Compound  Space group  Method  Remark  E_f [eV atom⁻¹]  measured
NiMnFe  Fmm2  GGA-PBE  -  0.02  -
ordered PbS₀.₅Se₀.₅  P4/mmm  r²SCAN  -  -0.67  -
B2 MgRh  -  SevenNet-l3i5 (machine-learned potential)  -  -0.48  -
Rh6AgNi  P-6m2  MACE-MPA-0 (machine-learned potential)  -  0.19  -
Ti₄CN₃  Pm3̄m  GGA-PBE  -  -1.55  -
AlNiCuTi  P4mm  PET-OMat-S (machine-learned potential)  -  -0.36  -
ordered Sn₀.₅Ge₀.₅  P6₃/mmc  TPSS  doubtful: it relaxed to a cell whose proportions differ from the given one's by over 8%  0.13  -
SnCSi₂O₈  C2  SevenNet-0 (machine-learned potential)  -  -1.95  -
ZrSi₅C₆  P3m1  SCAN  doubtful: it includes the strain energy of another functional's geometry  -0.21  -
Pb₂Co₂RuMn  P3̄m1  GGA-PBEsol  doubtful: it includes the strain energy of another functional's geometry  0.39  -
InBaCsP₂  P4̄m2  PET-OMAD-S (machine-learned potential)  -  -0.34  -
ScCsCl₄  P4₂/nmc  PET-MAD-S 1.6 (machine-learned potential)  -  -2.34  -
Pb₂AlPtLa₂  Imm2  GGA-PBE  -  -0.55  -
Sn₃Zr₃N₈  R3  PET-OMAD-S (machine-learned potential)  -  -0.61  -
ordered GaSe₀.₅S₀.₅  P6̄m2  DFT-LDA  doubtful: it includes the strain energy of another functional's geometry  -0.62  -
yttrium orthotantalate  P4/nbm  SevenNet-l3i5 (machine-learned potential)  -  -3.23  YTaO4 (M' monoclinic, P2/c): formation enthalpy -2067 kJ/mol (powder, 298 K, oxide melt solution calorimetry with literature oxide enthalpies)
Ni₂PdAgSi₄  Pm  GGA-PBEsol  -  -0.29  -
Mo₂WTaP₄  P6̄m2  GGA-PBE  -  -0.08  -
ReZnS₄  P2/m  PET-OMat-S (machine-learned potential)  -  -0.24  -
GaAl2As2P  P3m1  GGA-PBEsol  -  -0.44  -
rutile hafnium dioxide  -  GGA-PBEsol  -  -3.58  HfO2 (phase not stated): formation enthalpy -1113 kJ/mol (298 K)
Sn₄Pb₂SSe₅  Cm  MACE-MPA-0 (machine-learned potential)  -  -0.47  -
SnInNb₆  Pm3̄  GGA-PBE  -  -0.07  -
SbGaSe₂Te  R3m  PET-OMAD-S+D3(BJ) (machine-learned potential)  -  -0.25  -